First-principles data

GeSSeSn [P2_1/m] was studied in LDA, where its computed minimum direct band gap equals 0.853 eV.
Within PET-OMAD-S (machine-learned potential), a P_Si center (site 10 of 11) in ordered Ge0.0625Si0.9375 [Amm2] (1/30 substitution) is found to have a substitution energy of 0.1 eV.
Within MACE-MPA-0 (machine-learned potential), a neutral H_i center in ordered Sn0.125Si0.875C [F-43m] (vs. pure elements, 32 atoms/cell) is found to have a formation energy E_f of 1.8 eV.
Within PBE, O8SnTiZr2 [I-4m2] is found to have a mass density of 5.051 g/cm^3, an avg. NN distance rNN of 1.925 Å, a unit cell dimension a of 6.862 Å, a cell length c of 6.662 Å, an average bond length from Sn to its 4 closest atoms of 1.946 Å and an average bond length from Ti to its 4 closest atoms of 1.821 Å.
the ordered SnS0.5Se0.5(11-20) surface [R-3m] (thickness t = 8.3 Å) was studied in MS2, where its EA equals 3.8 eV.
Within WC, Sc2AlGaN4 [Cm] is found to have a ΔHf of -1.6 eV per atom.
Within r2SCAN+D3(BJ), Hg substituting for Ga (site 5 of 5) in In2Ga5AlSe8 [P3m1] (1 in 20) is found to have a unit cell dimension a of 3.830 Å, a cell length c of 32.42 Å, a mean dopant–neighbour distance over the 4 closest atoms of 2.622 Å and a change in average atomic volume of -0.144 %.
When the (111) surface of Mo (Im-3m) is measured, the work function is 4.4 eV (single crystal, (111) face, thermionic emission). The (111) surface of Mo [Im-3m] (6.3 Å film) was studied in BLYP, where its E_vac − EF equals 3.3 eV.
Within PBE, an I_Se center (next to 2 Ti and 1 Zr) in a sheet of Se2Te2TiZr (with 12.5% iodine) (remark: doubtful) is found to have a mean density of states in a window of roughly ±0.4 eV centred on EF of 0.393 states/eV per atom.
the RhTe2(100) surface [Pnnm] (thickness t = 5.4 Å) was studied in PET-OMat-S (machine-learned potential), where its surface energy γ equals 0.8 J/m2.
Within SevenNet-0+D3(BJ) (machine-learned potential), ordered Ga0.5In0.5N [P3m1] is found to have an incompressibility of 153 GPa.
A neutral Ge_Si center (next to 1 Ge and 3 Si) in ordered Si0.875Ge0.125 [P-43m] (silicon-rich, 32 atoms/cell) was studied in PBE, where its formation energy E_f equals 0.0 eV.